Computed values

| compound | symmetry | system | theory | remark | result | observed |
|---|---|---|---|---|---|---|
| beta-GaS | P6₃/mmc, No. 194 | - | hybrid DFT (HSE06) | - | calculated band-gap energy 2.56 eV | band gap 2.52 eV (layered hexagonal, photoconductivity spectroscopy) |
| RaTiO₃ | Pbcm, No. 57 | (120) surface | DFT (r2SCAN) | - | ionization energy 6.08 eV | - |
| RbHf4N5 | P-6m2 | - | DFT (r2SCAN) | - | modulus of rigidity 103 GPa; Young's modulus of elasticity 258 GPa | - |
| Al2TaMo2N6 | Cmcm | - | DFT (r2SCAN) | - | bulk modulus B0 276 GPa | - |
| NiIrO₄ | Cmmm, No. 65 | neutral O monovacancy | DFT (r2SCAN) | - | change in total cell magnetization due to one vacancy 1.89 μ_B | - |
| Al₂VO₅ | Cmcm, No. 63 | - | hybrid DFT (HSE06) | the magnetic order is undecided | magnetic moment 0.12 μ_B/atom | - |
| Fe₃RhPtGa | Imm2, No. 44 | - | DFT (r2SCAN) | - | volume per atom 13.2 Å^3/atom | - |
| Ti₃Ta₃Ru₈Sn₂ | Pm3̄m, No. 221 | (111) surface | r2SCAN+rVV10 | - | surface energy per unit area 2.46 J/m2 | - |
| Ba₄Sb₂Te | I4̄2d, No. 122 | - | r2SCAN+rVV10 | - | theoretical density 5.37 g cm⁻³; energy relative to competing phases -50 meV per atom; cohesive energy 4.01 eV per atom | - |
| ScSnF₅·H₂O | Cm, No. 8 | - | r2SCAN+rVV10 | - | formation energy from the elements -2.73 eV per atom | - |
| Pt₃AuSb₈ | R3̄, No. 148 | - | r2SCAN+rVV10 | - | theoretical density 10.46 g cm⁻³; energy relative to competing phases 10 meV per atom; cohesive energy 4.11 eV per atom; D(EF) 0.30 per eV per atom | - |
| Ni₁₂Si | Im3̄, No. 204 | - | DFT (r2SCAN) | - | volume per atom 10.8 Å^3/atom | - |
| Mg₂ScSbO₆ | R3̄, No. 148 | - | hybrid DFT (HSE06) | - | calculated band-gap energy 5.75 eV | - |
| Ru₃Nb₄O₁₄ | P4₂/mnm, No. 136 | - | DFT (r2SCAN) | - | formation energy from the elements -2.22 eV per atom | - |
| Mg₃Pd₁₃Si₂ | P4/mmm, No. 123 | - | DFT (PBEsol) | - | bulk modulus B0 159 GPa | - |
| MgHf₂ON₂ | P4/nmm, No. 129 | - | DFT (r2SCAN) | - | bulk modulus B0 240 GPa | - |
| Cu₂ZnSnTe₃Se | Cm, No. 8 | (001) surface | r2SCAN+rVV10 | - | surface energy per unit area 0.46 J/m2 | - |
| LiCa₂Mg₂AlN₄ | P1̄, No. 2 | - | DFT (r2SCAN) | - | formation energy from the elements -1.08 eV per atom | - |
| KCuIn₂O₄ | P3̄m1, No. 164 | - | HSEsol | - | volume per atom 13.7 Å^3/atom | - |
| Mg₃Mo₂Al₁₈ | Fd3̄m, No. 227 | - | DFT (r2SCAN) | - | bulk modulus B0 98 GPa | - |
| CsGaSe₂ | I4̄m2, No. 119 | - | DFT (r2SCAN) | - | formation energy from the elements -1.06 eV per atom | - |
| Fe₅NiAl₄ | R3m, No. 160 | (112̄0) surface | DFT (r2SCAN) | - | surface energy per unit area 1.91 J/m2 | - |
| NaTcO₃ | Pnma, No. 62 | - | DFT (r2SCAN) | - | formation energy from the elements -1.77 eV per atom | - |
| Ta₂Re | I4/mmm, No. 139 | - | DFT (r2SCAN) | - | theoretical density 18.11 g cm⁻³; energy relative to competing phases -15 meV per atom; cohesive energy 8.23 eV per atom; D(EF) 0.34 per eV per atom | - |